DFT results

Ga2Sc5InN8 (space group P1) | PET-MAD-S 1.6+D3(BJ) (machine-learned potential) | ΔH_f: -1.44 eV atom⁻¹
Cs2PdF6 (space group Fm-3m) | PBEsol | ΔH_f: -2.15 eV atom⁻¹
C54 TiGe2 (space group Fddd) | rev-vdW-DF2 | ΔH_f: -0.39 eV atom⁻¹
Li2TaNbO6 (space group C2) | PBEsol | ΔH_f: -2.68 eV atom⁻¹
Ba2OI2 (space group Ibam) | PBE | ΔH_f: -2.26 eV atom⁻¹
Co4HfZrGe4 (space group Cmmm) | PBEsol | ΔH_f: -0.52 eV atom⁻¹
MgZn4CdO6 (space group P3m1) | PBE | ΔH_f: -1.53 eV atom⁻¹
rhombohedral bismuth ferrite | PBE (remark: not the ground state) | ΔH_f: -1.13 eV atom⁻¹
Ta2VMoO6 (space group R3) | PBEsol | ΔH_f: -2.19 eV atom⁻¹
MnP-type chromium phosphide | r2SCAN (remark: doubtful: it includes the strain energy of another functional's geometry) | ΔH_f: -0.41 eV atom⁻¹ [observed: formation enthalpy = -124.2 kJ/mol (298.15 K, chemical vapour transport equilibria)]
3C-silicon carbide | r2SCAN (remark: doubtful: it includes the strain energy of another functional's geometry) | ΔH_f: -0.36 eV atom⁻¹ [observed: formation enthalpy = -73.1 kJ/mol (give or take 0.033, at 298 K)]
MgSnCS (space group R3m) | r2SCAN (remark: doubtful: it includes the strain energy of another functional's geometry) | ΔH_f: 0.27 eV atom⁻¹
Si3GeCSn (space group Cm) | r2SCAN | ΔH_f: 0.39 eV atom⁻¹
Tl2As2TiS6 (space group P-3) | r2SCAN (remark: doubtful: it includes the strain energy of another functional's geometry) | ΔH_f: -0.65 eV atom⁻¹
Ga2Al3P4As (space group Cm) | PET-MAD-S 1.6 (machine-learned potential) | ΔH_f: -0.62 eV atom⁻¹
In3Sb3Se4S2Te3, 2D slab | PBEsol | ΔH_f: -0.32 eV atom⁻¹
In4GaP5 (space group Imm2) | PET-OMat-S (machine-learned potential) | ΔH_f: -0.26 eV atom⁻¹
indium oxide (In2O3) (space group C2/m) | SevenNet-l3i5 (machine-learned potential) | ΔH_f: -1.51 eV atom⁻¹ [observed: In2O3 (Ia-3): formation enthalpy = -221.3 kcal/mol (298 K)]
Cu2ZnSnSTeSe2 (space group P1) | rev-vdW-DF2 | ΔH_f: -0.36 eV atom⁻¹
CuPt-ordered InAlP2 (space group R3m) | PET-MAD-S 1.6 (machine-learned potential) | ΔH_f: -0.53 eV atom⁻¹
BaClBr (space group P4/nmm) | SCAN (remark: doubtful: it includes the strain energy of another functional's geometry) | ΔH_f: -2.80 eV atom⁻¹
Al3InP2As2 (space group Pm) | PBE | ΔH_f: -0.44 eV atom⁻¹
Ta3W5 (space group Pmmm) | SCAN (remark: doubtful: it includes the strain energy of another functional's geometry) | ΔH_f: -0.06 eV atom⁻¹
FeCo5 (space group Cm) | SevenNet-0 (machine-learned potential) | ΔH_f: 0.00 eV atom⁻¹